First-principles data

* Hg2CdS3 (P3m1): Stillinger-Weber (force field) shear modulus (Hill average) 29.36 GPa, Young's modulus (Hill average) 76.70 GPa, elastic constant C11 108.4 GPa, elastic constant C12 45.93 GPa, elastic constant C13 43.10 GPa, elastic constant C33 112.8 GPa
* Ba2YNbO6 (Fm-3m): r2SCAN meta-GGA shear modulus (Hill average) 85.04 GPa, Young's modulus (Hill average) 214.1 GPa, elastic constant C11 293.5 GPa, elastic constant C12 75.12 GPa, elastic constant C44 71.90 GPa [expt.: Young's modulus = 217 GPa (nanoindentation)]
* In5ScN6 (P31m): PET-MAD-S 1.6 (machine-learned potential) shear modulus (Hill average) 52.81 GPa, Young's modulus (Hill average) 140.2 GPa, elastic constant C11 214.9 GPa, elastic constant C12 107.5 GPa, elastic constant C13 93.76 GPa, elastic constant C33 201.7 GPa
* CoPtGeSi (P2_1/m): PET-OMat-S (machine-learned potential) shear modulus (Hill average) 67.78 GPa, Young's modulus (Hill average) 178.6 GPa